La2Pd2SbP [P-6m2] was studied in r²SCAN, where its atomic volume equals 23.4 A^3/atom. Within r²SCAN, CaAl2 [Imma] is found to have an atomic volume of 22.6 A^3/atom. As measured, CaAl2 (Fd-3m) has a volume of 21.49 Å³/atom (diffraction). La2TiIr4Ga3 [P-4m2] was studied in r²SCAN, where its atomic volume equals 19.1 A^3/atom. Within r²SCAN, Sc2FeAl3 [P63/mmc] is found to have an atomic volume of 17.1 A^3/atom. Within r²SCAN, TbCu4In [F-43m] is found to have an atomic volume of 15.4 A^3/atom. Within r²SCAN, La4NiAg3 [Pmm2] is found to have an atomic volume of 27.3 A^3/atom. Within r²SCAN, Ba3Cu [P4/mmm] is found to have an atomic volume of 46.3 A^3/atom. Y2PtSn4 [Amm2] was studied in r²SCAN, where its atomic volume equals 25.1 A^3/atom. Within r²SCAN, Ti4Fe3Cu [P4/mmm] is found to have an atomic volume of 13.5 A^3/atom. Within r²SCAN, YRu2AlC [Cmcm] is found to have an atomic volume of 15.6 A^3/atom. Within r²SCAN, KLiSiP2 [C2/m] is found to have an atomic volume of 22.1 A^3/atom. Within r2SCAN+rVV10, La3PS2 [Immm] is found to have an atomic volume of 26.1 A^3/atom. FrCuNiF6 [Imma] was studied in r2SCAN+U, where its atomic volume equals 14.9 A^3/atom. Within r2SCAN+rVV10, Na2PdBr5 [Cmcm] is found to have an atomic volume of 28.9 A^3/atom. Au3InBi [P21/m] was studied in r²SCAN, where its atomic volume equals 22.1 A^3/atom. Tl3InU2Se6 [C2/m] was studied in r2SCAN+rVV10, where its atomic volume equals 29.0 A^3/atom. Within r²SCAN, Sm2Hf2O5S2 [I4/mmm] is found to have an atomic volume of 16.9 A^3/atom. Pd7Sn [Fm-3m] was studied in r²SCAN, where its atomic volume equals 15.4 A^3/atom. Na2PuSe2S [C2/m] was studied in r²SCAN, where its atomic volume equals 25.0 A^3/atom. Within r²SCAN, Zr6Pd5Zn [P-1] is found to have an atomic volume of 18.7 A^3/atom. Within r²SCAN, Pd4CuSn [C2/m] is found to have an atomic volume of 15.2 A^3/atom. Within r²SCAN, SrFeRhGe2 [I-4m2] is found to have an atomic volume of 18.8 A^3/atom. Within r²SCAN, La3Ru3Ga [Cmcm] is found to have an atomic volume of 22.4 A^3/atom. Within r²SCAN, Mg3RuRh2Sn3 [P-62m] is found to have an atomic volume of 17.9 A^3/atom.